DFT results

HSE06 gives RbInS2 (space group C2/c) a theoretical least direct gap of 3.22 eV.
Experimentally, CuGaS2 (I-42d) has a band gap of 2.5 eV (chalcopyrite, 298 K). LC-ωPBE gives chalcopyrite CuGaS2 (space group I-42d) (structure from r2SCAN relaxation) a theoretical least direct gap of 7.01 eV.
B3LYP predicts that Rb4Ge(P2Se6)2 (space group Pca21) (on the r2SCAN+rVV10 structure) (remark: it relaxed far from the starting structure) has a theoretical least direct gap of 2.55 eV.
MS2 predicts that Cs2In2(Te4O10)(TeO3)2 (space group P-1) has a theoretical least direct gap of 3.39 eV.
r2SCAN0 predicts that Pd3P2S8 (space group P-3m1) has a theoretical least direct gap of 3.71 eV.
In the lab, ZnTe (F-43m) shows a band gap of 2.28 eV (zincblende, 300 K). B3LYP predicts that ZnTe (at the r2SCAN+rVV10 geometry) has a theoretical least direct gap of 2.50 eV.
In the lab, CdGa2S4 (I-4) shows a smallest direct gap of 3.44 eV (optical absorption). LAK predicts that defect chalcopyrite CdGa2S4 has a theoretical least direct gap of 2.94 eV.
Measurements on Cs2ZnSn3Se8 (P212121) find a band gap of 2.12 eV (orthorhombic). G0W0@r2SCAN, plus r2SCAN's shift by spin-orbit coupling predicts that Cs2ZnSn3Se8 (space group P212121) (at the r2SCAN+rVV10 geometry) has a theoretical least direct gap of 2.40 eV.
Experimentally, CsB3O5 (P212121) has an optical gap of 7.42 eV (absorption edge). QSGW with the vertex predicts that CsB3O5 (space group P212121) (structure from r2SCAN relaxation) has a theoretical least direct gap of 10.33 eV.
Experiment gives Na3Sb (P63/mmc) a band gap of 1.1 eV (hexagonal, Na3As type, n-type). PBE0 gives hexagonal Na3Sb (space group P63/mmc) a theoretical least direct gap of 1.55 eV.
Experimentally, PbS (Fm-3m) has a smallest direct gap of 0.41 eV (rocksalt, 300 K). rev-vdW-DF2 gives galena (PbS) (space group Fm-3m) a theoretical least direct gap of 0.40 eV.
In experiments on CoBr2 (P-3m1), the band gap is 3.0 eV (film, 1 layer, scanning tunnelling spectroscopy). B3LYP gives CoBr2 (space group P-3m1) (structure optimized with r2SCAN+rVV10+U) (remark: it relaxed far from the starting structure) a theoretical least direct gap of 3.40 eV.
HISS gives Fe2BP3O12 (space group P63/m) (cell and ions relaxed in r2SCAN+U) a theoretical least direct gap of 5.17 eV.
In experiments on Tl3TaS4 (I-43m), the optical gap is 2.6 eV (optical transmittance edge). BLYP predicts that Tl3TaS4 (space group I-43m) has a theoretical least direct gap of 2.39 eV.
DD-r2SCANH with spin-orbit coupling gives Sr2SnS3F2 (space group Pnma) (structure from r2SCAN relaxation) a theoretical least direct gap of 4.06 eV.
When KGaSnSe4 (γ, cubic, Pa-3) is measured, the band gap is 2.1 eV. HSE06 with spin-orbit coupling gives KGaSnSe4 (space group I222) (at the r2SCAN+rVV10 geometry) a theoretical least direct gap of 2.63 eV.
optB86b-vdW predicts that RbBO2 (space group R-3c) has a theoretical least direct gap of 4.10 eV.
PBE0 gives Ba3NiTa2O9 (space group P-3m1) a theoretical least direct gap of 5.91 eV.
In experiments on RbCu2VS4 (Ama2), the band gap is 1.45 eV (optical measurement). r2SCANh predicts that RbCu2VS4 (space group Ama2) has a theoretical least direct gap of 2.08 eV.
Experiment gives MnI2 (P-3m1) a band gap of 4.4 eV (film, 1 layer, scanning tunnelling microscopy and spectroscopy). PBE0 predicts that CdI2-type MnI2 has a theoretical least direct gap of 4.51 eV.
As measured, La4InSbS9 (P41212) has an optical gap of 2.07 eV. GGA-PBEsol gives La4InSbS9 (space group P41212) a theoretical least direct gap of 2.15 eV.
When InN (P63mc) is measured, the band gap is 0.7 eV (300 K, direct). HSE06+D3 gives InN a theoretical least direct gap of 0.81 eV.
B3LYP gives delta-CsPbI3 (at the r2SCAN+rVV10 geometry) a theoretical least direct gap of 3.64 eV.
As measured, LiZnN (F-43m) has a band gap of 1.91 eV (at an unstated temperature). optB86b-vdW gives LiZnN (space group F-43m) a theoretical least direct gap of 0.65 eV.
PBE0 predicts that alpha-spodumene (LiAlSi2O6) has a theoretical least direct gap of 8.40 eV.
G0W0@r2SCAN predicts that ScSI (space group Pmmn) (at the r2SCAN+rVV10 geometry) has a theoretical least direct gap of 3.48 eV.
Measurements on NiP2 (C2/c) find an optical gap of 0.73 eV (300 K, direct). B3LYP predicts that monoclinic NiP2 (structure from r2SCAN relaxation) has a theoretical least direct gap of 1.90 eV.
As measured, Cu2ZnSiS4 (Pmn21) has a smallest direct gap of 3.32 eV (wurtz-stannite, 300 K). GGA-PBE predicts that Cu2ZnSiS4 (space group Pmn21) has a theoretical least direct gap of 1.24 eV.
evGW0 predicts that rock-salt CaTe (space group Fm-3m) (on the r2SCAN+rVV10 structure) has a theoretical least direct gap of 4.65 eV.
When Ba0.6Sr0.4TiO3 (alloy, Pm-3m) is measured, the smallest direct gap is 3.55 eV (film, optical transmission). vdW-DF-cx predicts that Ba3Sr2Ti5O15 (space group C2/m) has a theoretical least direct gap of 1.95 eV.
r2SCANh predicts that scheelite-type BaWO4 has a theoretical least direct gap of 6.22 eV.
When HgIn2Se4 (I-4) is measured, the band gap is 1.45 eV. G0W0@HSE06 predicts that HgIn2Se4 (space group I-4) (on the r2SCAN+rVV10 structure) has a theoretical least direct gap of 1.83 eV.